First-principles data

Calculations on Tm2CoGe2 (C2/m) with r²SCAN yield a C46 of 8.0 GPa.
With r²SCAN, we obtain for rhombohedral CuMn3Cr8Se16 (#160) a Se 4p PDOS per atom integrated over occupied states of 4.7 and a normalized first moment of the occupied Se 4p projected density of states about E_F of -3.12 eV.
Calculations on HfZrBiSb (P-3m1) with r2SCAN+rVV10 yield a V/N of 25.1 Å^3/atom.
Calculations on orthorhombic TlP4N7 (#31) with r²SCAN yield a zz component of the Tl electric-field-gradient tensor in its principal axis system of -5.07 ×10²¹ V/m² and a Tl quadrupolar asymmetry parameter η_Q of 0.16.
Calculations on orthorhombic YNi2Zn (#51) with r²SCAN yield a C44 of 64.3 GPa, a C55 of 21.4 GPa and a C66 of 70.7 GPa.
With r2SCAN+rVV10, we obtain for hexagonal TlGdS2 (#194) a d_NN(Gd–S) of 2.77 Å and a d_NN(Tl–S) of 3.22 Å.
With r2SCAN+rVV10, we obtain for orthorhombic Cs2MnSiS4 (#70) a calculated minimum direct band gap of 2.60 eV.
With r2SCAN+U shifted to the HSE06 gap, we obtain for triclinic Ni2CoTi3(PO4)6 (#1) a refractive index for 589 nm light polarised at an angle of 55° to the a-axis of 1.91, an index of refraction at 54° to the b-axis for a wavelength of 589 nm of 1.91 and a refractive index at 589 nm at 34° to the c axis of 1.94.
With r²SCAN, we obtain for Ba2NF (P-3m1) a Ba 5p PDOS per atom integrated over occupied states of 5.9, a barium 5p band centre (filled states only, valence band top at zero) of -12.31 eV, a N 2p PDOS per atom integrated over occupied states of 4.7, a nitrogen 2p band centre (filled states only, valence band top at zero) of -0.30 eV, a F 2p PDOS per atom integrated over occupied states of 5.7 and a fluorine 2p band centre (filled states only, valence band top at zero) of -5.32 eV.
Calculations on trigonal SrMgCo2Ge2 (#164) with r²SCAN (remark: metallic, and in good metals electrons carry most of the heat) yield a K/G of 1.33, a compressional wave velocity of 4.95 km/s, a shear sound velocity of 3.03 km/s, an average acoustic velocity of 3.35 km/s, a Debye temp. of 378 K and a theoretical minimum κ_L of 0.88 W/m·K.
Calculations on rhombohedral Na4CeDy3S8 (#166) with r²SCAN yield an enthalpy of formation of -2.13 eV per atom.
With r²SCAN, we obtain for tetragonal La2CuZn3Ge4 (#115) an optical dielectric constant (real part, 633 nm) of -0.92 and an imaginary part of the relative permittivity at 633 nm of 26.
With r²SCAN, we obtain for tetragonal La2MgIr4Sn3 (#115) a (ρλ)_max (worst transport axis) of 23.3 ×10⁻¹⁶ Ω m².
With r²SCAN, we obtain for cubic ordered V2W0.5Mo0.5 (#216) a zz component of the V electric-field-gradient tensor in its principal axis system of 1.40 ×10²¹ V/m², a V quadrupolar asymmetry parameter η_Q of 0.00, a magnitude of the V quadrupole coupling constant of 1.75 MHz, a highest V NQR frequency of 0.376 MHz, a zz component of the W electric-field-gradient tensor in its principal axis system of 0.00 ×10²¹ V/m² and a zz component of the Mo electric-field-gradient tensor in its principal axis system of 0.00 ×10²¹ V/m².
With r²SCAN, we obtain for trigonal zinc hexafluorostannate (ZnSnF6) (#163) a V/N of 12.9 Å^3/atom. Experimentally, ZnSnF6 (R-3) has a volume of 13.55 Å³/atom (diffraction).
Calculations on Sn-119 Moessbauer spectrometry of trigonal CsYSnI6 (#149) with r2SCAN+rVV10 yield an isomer shift at Sn nuclei (CaSnO3 or SnO2 standard) of 4.03 mm/s, a tin quadrupole splitting Δ of 0.06 mm/s, a zz component of the Sn electric-field-gradient tensor in its principal axis system of -0.78 ×10²¹ V/m² and a Sn quadrupolar asymmetry parameter η_Q of 0.00.